At the r2SCAN+D3(BJ)+SOC level, Sn1 Ti3 (Pmmn, no. 59) shows a computed band gap of 0.00 eV.

At the DD-r2SCANH level, S3 Se1 Zn4 (P-4m2, no. 115) (at 16 GPa) shows a computed smallest direct gap of 4.107 eV.

According to WC, C4 Ge1 Si3 (P-4m2, no. 115) (+3% uniaxial strain along [001], other dimensions held) has a computed band gap of 1.23 eV.

According to DFT (LDA), Cu1 K1 Na4 O2 Se1 (P4/mmm, no. 123) (-3% uniaxial strain along [001]) has a volume of 19.2 Å³/atom.

At the r2SCAN+D3(BJ) level, NbS2F2 (P-1) shows a lattice constant a of 5.308 Å, a lattice constant b of 5.846 Å, a lattice constant c of 6.725 Å, a density of 3.907 g/cm³, a mean distance to the nearest neighbour of 2.075 Å and a shortest distance from Nb to its first shell of neighbours of 2.114 Å.

According to DFT (LDA), ZrTa2Rh9 (P-3m1) has a density of states within about 0.4 eV of the Fermi level of 0.709 states/eV per atom.

According to DFT-r2SCAN, Ge1 Si1 (R3, no. 146) (at 2.5 GPa) has a change in volume of -2.912 %.

According to DFT (LDA), dicopper tin trisulfide (Cu2SnS3) (Cc, no. 9) (at 3 GPa) has a volume of 18.6 Å³/atom. In experiments on Cu2SnS3 (Cc) at ambient pressure, the volume is 20.11 Å³/atom (diffraction).

At the PBEsol+D3 level, CuBS2 (I-42d) (+4.5% uniaxial strain along [001]) shows a volume of 13.9 Å³/atom.

According to DFT-PBEsol, Au1 Ca2 Co3 (R-3m, no. 166) (-2% biaxial strain in the (10-10) plane) has a density of states within about 0.2 eV of the Fermi level of 0.842 states/eV per atom, a spin polarisation near the Fermi level of -52.55 %, a largest spin moment on one atom of 1.378 μB, an energy relative to the unstrained cell of 7.065 meV/atom and a mean in-plane stress, positive in tension of -3.548 GPa.

At the r2SCAN+rVV10 level, Cl1 H1 Pb1 Se1 (C2/m, no. 12) (-1.5% biaxial strain in the (001) plane) shows a volume of 24.5 Å³/atom.

According to DFT-PBEsol, Cd1 O2 Zn1 (P-4m2, no. 115) has a volume of 13.9 Å³/atom.

At the DFT-PBEsol level, Ir5 Sr1 (P6/mmm, no. 191) shows a resistivity times mean free path, ρλ (along c) of 5.122 10⁻¹⁶ Ω m², a Poisson's ratio (Hill average) of 0.343, a longitudinal speed of sound in a polycrystal of 4.458 km/s, a transverse speed of sound in a polycrystal of 2.180 km/s and an elastic Debye temperature of 280.8 K.

According to DFT-PBEsol, Al5 In2 P7 (R3m, no. 160) has a transverse speed of sound in a polycrystal of 3.596 km/s and an elastic Debye temperature of 427.2 K.

At the SG4 level, Ba1 La2 Se5 Zn1 (I4/mcm, no. 140) shows a volume of 26.1 Å³/atom.

At the DFT-r2SCAN level, Al1 Cu1 Ru2 (Fm-3m, no. 225) shows a lowest optical phonon at the zone centre (negative if imaginary) of 153.2 cm⁻¹.

At the DFT-PBEsol level, Ag2 Au1 Cs4 Cu1 Te4 (Imm2, no. 44) shows a mean distance from Cu to its 3 nearest neighbours of 2.624 Å.

At the DFT-r2SCAN level, La2 Mg1 N1 Pt1 (P4/mmm, no. 123) (remark: without LO-TO splitting) shows a top optical phonon of 613 cm-1.

According to DFT-r2SCAN, hafnia (HfO2) (P4_2/nmc, no. 137) (-2.4% biaxial strain in the (100) plane) (remark: doubtful: two programs disagree under PBEsol) has a lowest optical phonon at the zone centre (negative if imaginary) of -54.67 cm⁻¹.

According to DFT-HSE06, N6 Nb1 Ta3 Ti2 (R3, no. 146) has a computed band gap of 0.00 eV.

At the DFT-r2SCAN level, TaNb2Au6In3 (Cmmm) (remark: without LO-TO splitting) shows a top optical phonon of 188 cm-1.

At the DFT-r2SCAN level, F6 Mg1 Ra2 (I4/mmm, no. 139) shows an energy of formation of -4.01 eV/atom.

At the AM05 level, Sb4 Sn3 Y1 (Pm-3m, no. 221) shows a volume of 29.3 Å³/atom.

At the HISS level, In3 Na1 P2 Te2 (P-4m2, no. 115) (-3% biaxial strain in the (001) plane, other dimensions held) shows a computed band gap of 1.65 eV.

At the r2SCAN+D3(BJ) level, Al2 Ga2 S3 Te3 (Cm, no. 8) shows an energy of formation of -0.72 eV/atom.

According to r2SCAN+D3(BJ), C2 Hg1 N2 (I-42d, no. 122) (at 2 GPa) has a lowest optical phonon at the zone centre (negative if imaginary) of 39.33 cm⁻¹.

According to rVV10, In2SiGeS6 (Cm) has a bulk modulus of 34 GPa.

At the PET-MAD-S 1.6 (machine-learned potential) level, Hf2GaSb3 (P-4m2) (at 1.5 GPa) shows a volume of 21.9 Å³/atom.

According to DFT-HSE06, Li2 Pt1 Sc1 (P4/mmm, no. 123) (at 10 GPa) has a density of states within about 0.2 eV of the Fermi level of 0.344 states/eV per atom and a mean Fermi velocity of 5.770 10⁵ m/s.

According to DFT (LDA), half-Heusler ZrPdGe (F-43m, no. 216) has a volume of 18.4 Å³/atom.

At the MS2 level, CuIn5S4Se4 (P-42m) shows a computed smallest direct gap of 0.508 eV.

At the DD-r2SCANH level, Mg4 S2 Se3 Zn1 (Imm2, no. 44) shows a computed band gap of 4.51 eV.